DFT results

CsAlO2 (Fd-3m); PBE; cell volume per atom 17.3 A^3/atom [experiment: volume 16.60 Å³/atom (diffraction)]